r²SCAN run on NbPtGa (F-43m) finished: compression modulus = 182 GPa
r²SCAN run on Al2O3 (R-3, rhombohedral) finished: compression modulus = 236 GPa [lab value: Al2O3 (R-3c): bulk modulus = 254 GPa]
r2SCAN+rVV10 run on Sr6Sn2NF (Fm-3m, cubic) finished: compression modulus = 43 GPa
r²SCAN run on orthorhombic GeSe finished: compression modulus = 23 GPa [lab value: bulk modulus = 37.9 GPa]
r²SCAN run on AgThPa2N5 (R3m, rhombohedral) finished: compression modulus = 154 GPa
r2SCAN+U run on Ti4V2O11 (P-1) finished: compression modulus = 207 GPa
r²SCAN run on SrGd3Ti4O12 (Pm, monoclinic) finished: compression modulus = 189 GPa
r2SCAN+rVV10 run on SrZrTe2 (P63/mmc) finished: compression modulus = 61 GPa
r2SCAN+U run on TiNb2V2O6 (Cmcm, orthorhombic) finished: compression modulus = 197 GPa
r²SCAN run on Co3RuB5 (Cmcm, orthorhombic) finished: compression modulus = 313 GPa
r²SCAN run on KInSe2 (Pbca, orthorhombic) finished: compression modulus = 21 GPa
r2SCAN+U run on K2MnV2O7 (P-421m) finished: compression modulus = 39 GPa
r2SCAN+rVV10 run on RbAsCl6 (F-43m) finished: compression modulus = 12 GPa
r2SCAN+U run on Ca3Fe7Si6O24 (C2, monoclinic) finished: compression modulus = 155 GPa
r2SCAN+U run on VF2 (Pnma, orthorhombic) finished: compression modulus = 50 GPa
r²SCAN run on FePtAl2 (P4/mmm, tetragonal) finished: compression modulus = 173 GPa